DFT results

monoclinic Au2Ir2Te5 in P21/m / r2SCAN+rVV10 / ρ: 11.03 g/cm³ / signed distance to the hull of all other phases (positive above): 42 meV per atom / cohesive energy: 4.14 eV per atom / DOS(EF): 0.17 per eV per atom
Y4Co9Ni4Cu4Al3 in P6/mmm / DFT (r2SCAN) / V/N: 14 Å³ per atom
orthorhombic Ca6Ti5VN12 in Pmm2 / DFT (r2SCAN) / ρ: 3.66 g/cm³ / signed distance to the hull of all other phases (positive above): 26 meV per atom / cohesive energy: 5.67 eV per atom / DOS(EF): 0.07 per eV per atom
monoclinic CrCoNiCuH4 in Cm / DFT (r2SCAN) / ρ: 7.10 g/cm³ / signed distance to the hull of all other phases (positive above): 94 meV per atom / cohesive energy: 3.18 eV per atom / DOS(EF): 0.22 per eV per atom
tetragonal Mg8GeSi3O16 in P-4m2 / G0W0 with spin-orbit coupling / calculated band gap: 8.0 eV
orthorhombic NaZrON in Pmmn / r2SCAN+rVV10 / V/N: 12 Å³ per atom
calcium ferrite-type CaAl2O4 in Pnma / derived from diffusion Monte Carlo on cohesion (with LDA's fixed nodes) and from the RPA on formation and cohesion (on r2SCAN's orbitals) / amount by which the random phase approximation underestimates the cohesive energy: 0.28 eV per atom
tetragonal Mg2Ti2Se5 in I4/mmm / r2SCAN+rVV10 / largest local moment: 0.75 μB / saturation magnetisation μ_0M_s: 0.00 T / magnitude of the spin polarization at the Fermi level: 0.00 % / energy by which FM order is favored over the best competing order: -10 meV per magnetic atom
tetragonal AgBiF4 in I41/amd / DFT (r2SCAN) / bulk modulus: 83 GPa
orthorhombic TaReB in Cmcm / DFT (r2SCAN) / G: 195 GPa / Young's modulus: 488 GPa
tetragonal FeOs2Al2 in I4/mmm / DFT (r2SCAN) / largest local moment: 3.32 μB / saturation magnetisation μ_0M_s: 0.00 T / magnitude of the spin polarization at the Fermi level: 0.00 % / energy by which FM order is favored over the best competing order: -14 meV per magnetic atom
cubic HfFeNi4 in F-43m, (100) surface / DFT (r2SCAN) / vacuum work function: 4.6 eV
TiMn2 in I4/mmm / DFT (r2SCAN) / V/N: 15 Å³ per atom [experimental value: TiMn2 (P63/mmc): volume 13.27 Å³/atom (diffraction)]
tetragonal CrS (chromium(II) sulfide) in P42/mmc / DFT (r2SCAN) / net magnetic moment μ: 0.0 Bohr magnetons per atom
B2SF4 in C2 / r2SCAN+rVV10 / V/N: 15 Å³ per atom
Y3AlN4 in Cmc21 / DFT (r2SCAN) / calculated band gap: 0.5 eV